Simulation summary

ordered Ge₁.₅Si₁.₅N₄ in C2, #5 (+3.6% uniaxial deformation along [100], cell otherwise fixed) was studied in HSE06@PBE, where its theoretical Eg^dir equals 3.865 eV. Within HSE06, Ba₂Al₄AsP₃ in P2₁, #4 (-1.5% [100] uniaxial strain) is found to have a theoretical Eg^dir of 1.651 eV. Experiment gives GaAlO3 (alloy, R-3c) a band gap of 6.45 eV (film, XPS energy-loss onset). Within GW (G₀W₀@PBEsol), GaAlO₃ in R3̄, #148 (under 4.5 GPa) is found to have a theoretical Eg^dir of 6.752 eV. Within PW91, ordered NaCl₀.₇₅Br₀.₂₅ in I4/mmm, #139 ((100) biaxial strain, ε = -0.75%) is found to have a theoretical Eg^dir of 4.773 eV. Experiment gives BaSrTi2O6 (alloy, Pm-3m) a smallest direct gap of 3.96 eV (film, optical transmittance). Within PBEsol, BaSrTi₂O₆ in R3m, #160 ((0001) biaxial strain, ε = +1%) is found to have a theoretical Eg^dir of 2.127 eV. Within PBEsol, GeSi3O8 in P3 (-2% biaxial strain in the (11-20) plane) is found to have a theoretical Eg^dir of 4.802 eV. NaLaTi₂O₆ in Amm2, #38 was studied in HSEsol, where its theoretical Eg^dir equals 3.642 eV. Within PBE, TiPtS₄ in P2/m, #10 is found to have a theoretical Eg^dir of 0.341 eV.